Pd9InSn2 [P4/mmm, #123] by MS2 → density of states within about 0.4 eV of the Fermi energy 0.623 states/eV per atom
CuNiO2 [Pmmm, #47], +1% [010] uniaxial strain by vdW-DF-C09 → density of states within about 0.4 eV of the Fermi energy 0.561 states/eV per atom
SrCa3Pt2Pd [R3m, #160], R3m ordering, 25% unlike pairs by r²SCAN → density of states within about 0.4 eV of the Fermi energy 0.314 states/eV per atom, total energy minus that of the R3m configuration in which 50% of pairs are unlike 5.797 meV per atom
Sr2AgHgBi2 [P3m1, #156], -1.5% biaxial strain parallel to (0001) by r2SCAN+rVV10+SOC → density of states within about 0.4 eV of the Fermi energy 0.227 states/eV per atom
Fe2Ni9Pb [P4/mmm] by r²SCAN → density of states within about 0.4 eV of the Fermi energy 0.567 states/eV per atom, electron spin polarization in an energy window around EF -50.04 %, maximum local spin moment 3.213 μB, mL (most magnetic element) 0.036 μB
Mo6Ru7 [R-3m, #166], at the lattice parameters of Mo6Co7 by r²SCAN → density of states within about 0.4 eV of the Fermi energy 0.878 states/eV per atom
Ni2AuCuIn8 [P422], +1.5% shear strain between [001] and [110] by HSE → density of states within about 0.4 eV of the Fermi energy 0.355 states/eV per atom, strain energy per atom 0.136 meV per atom, tangential stress 0.179 GPa
Ti4MoWSe2Te10 [Cm], -3% uniaxial strain along [010], other dimensions held by HSE → density of states within about 0.4 eV of the Fermi energy 0.490 states/eV per atom
vanadium(III) bromide [C2/m, #12], ferromagnetic (100) sheets with alternating magnetization by rVV10 → density of states within about 0.4 eV of the Fermi energy 0.798 states/eV per atom, maximum local spin moment 1.822 μB
PtFe6Ni7 [P4/mmm, #123] by HLE17 → density of states within about 0.4 eV of the Fermi energy 0.756 states/eV per atom, electron spin polarization in an energy window around EF -67.28 %, maximum local spin moment 2.889 μB
VAu4 [C2/m, #12], +2% biaxial strain parallel to (100) by HSE → density of states within about 0.4 eV of the Fermi energy 0.233 states/eV per atom, maximum local spin moment 2.567 μB, strain energy per atom 5.847 meV per atom, average in-plane stress (σxx + σyy)/2 (tensile > 0) 2.711 GPa; vs experimental value: unstrained VAu4 (I4/m): ordered moment 1 μB (for V, pulsed-field magnetization)
BaCaHg2Bi4 [Imma] by LDA (remark: doubtful) → density of states within about 0.4 eV of the Fermi energy 0.441 states/eV per atom
HfRh [Pmma, #51], at the lattice parameters of NbRh by HSE → density of states within about 0.4 eV of the Fermi energy 0.514 states/eV per atom
Zr4S5Se2Te [P3m1, #156], pressure: 8 GPa by rMGGAC (remark: doubtful: the average over energy may be far from the value at the Fermi level itself, and can even change the other way) → density of states within about 0.4 eV of the Fermi energy 0.340 states/eV per atom
Fe3CoPd2Ni6 [P4mm], +1.5% biaxial strain in the (110) plane, other dimensions held by r²SCAN → density of states within about 0.4 eV of the Fermi energy 0.627 states/eV per atom, electron spin polarization in an energy window around EF -48.50 %, maximum local spin moment 3.337 μB, strain energy per atom 7.350 meV per atom, average in-plane stress (σxx + σyy)/2 (tensile > 0) 6.464 GPa
NpSi3 [P4/mmm] by GGA-PBEsol → density of states within about 0.4 eV of the Fermi energy 1.135 states/eV per atom, maximum local spin moment 2.327 μB
Ba3SrNi2As2O12 [P-4m2, #115] by r2SCAN+rVV10 (remark: doubtful: a missing or small moment may come from starting with too little spin, or none) → density of states within about 0.4 eV of the Fermi energy 0.333 states/eV per atom
TaW3Se8 [P-6m2, #187], +1.6% biaxial strain parallel to (0001) by rev-vdW-DF2 → density of states within about 0.4 eV of the Fermi energy 0.216 states/eV per atom, strain energy per atom 6.964 meV per atom, average in-plane stress (σxx + σyy)/2 (tensile > 0) 3.330 GPa
W4Se6TeS [P1, #1] by rVV10 → density of states within about 0.4 eV of the Fermi energy 0.280 states/eV per atom
VPtGa [Cmcm, #63] by HSE → density of states within about 0.4 eV of the Fermi energy 0.285 states/eV per atom, maximum local spin moment 2.241 μB
IrAlO4 [Pmmm], Pmmm order with 0% unlike pairs by r²SCAN → density of states within about 0.4 eV of the Fermi energy 0.392 states/eV per atom, electron spin polarization in an energy window around EF 9.90 %, maximum local spin moment 0.214 μB, relative energy E_rel (reference: I41md ordering) 124.9 meV per atom
Ru4CuPt3Al8 [I4/mmm, #139] by GGA-PBEsol → density of states within about 0.4 eV of the Fermi energy 0.279 states/eV per atom
AgCrTeF2 [P4/mmm, #123], ferromagnetic alignment by WC → density of states within about 0.4 eV of the Fermi energy 0.262 states/eV per atom, electron spin polarization in an energy window around EF 60.56 %, maximum local spin moment 2.886 μB
Nb2RuIrO8 [Imm2], +1.5% biaxial strain in the (001) plane by GGA-PBEsol → density of states within about 0.4 eV of the Fermi energy 0.308 states/eV per atom, electron spin polarization in an energy window around EF -20.79 %, maximum local spin moment 0.545 μB, strain energy per atom 5.934 meV per atom, average in-plane stress (σxx + σyy)/2 (tensile > 0) 6.020 GPa
Nb2Ti3S2Se8 [P3m1], on the lattice of Nb2Sn3S2Se8 by LDA → density of states within about 0.4 eV of the Fermi energy 0.548 states/eV per atom
C14 TiCr2, -2% biaxial strain parallel to (0001) by HISS → density of states within about 0.4 eV of the Fermi energy 0.412 states/eV per atom, strain energy per atom 11.95 meV per atom, average in-plane stress (σxx + σyy)/2 (tensile > 0) -7.393 GPa
YPd2Bi [Pm-3m] by TPSS (remark: doubtful) → density of states within about 0.4 eV of the Fermi energy 0.365 states/eV per atom
Ba2Cr4As4N [Pmmm, #47], ferromagnetic (100) sheets with alternating magnetization by r²SCAN → density of states within about 0.4 eV of the Fermi energy 0.312 states/eV per atom, electron spin polarization in an energy window around EF -33.01 %, maximum local spin moment 3.462 μB, total energy with respect to the ferromagnetically initialized calculation -151.4 meV per Cr atom
Ta7Rh6 [R-3m, #166] by vdW-DF → density of states within about 0.4 eV of the Fermi energy 0.854 states/eV per atom
TaRuCoGa [P-42m, #111] by r²SCAN → density of states within about 0.4 eV of the Fermi energy 0.264 states/eV per atom, electron spin polarization in an energy window around EF 89.19 %, maximum local spin moment 1.196 μB
Ti9Hg3CN2 [P-3m1, #164] by r²SCAN → density of states within about 0.4 eV of the Fermi energy 0.800 states/eV per atom
AgBi2F8 [C2/m, #12] by r²SCAN → density of states within about 0.4 eV of the Fermi energy 0.323 states/eV per atom